PBE0 gives pyrite-type SiO2 (at a pressure of 6 GPa) (remark: without LO-TO splitting) a highest zone-center phonon frequency of 859 cm-1. When SiO2 (rutile (stishovite), P42/mnm) at ambient pressure is measured, the highest zone-centre phonon is 967 cm⁻¹ (Raman scattering).

r²SCAN gives CaScZn4 in Pmmm (remark: without LO-TO splitting) a highest zone-center phonon frequency of 233 cm-1.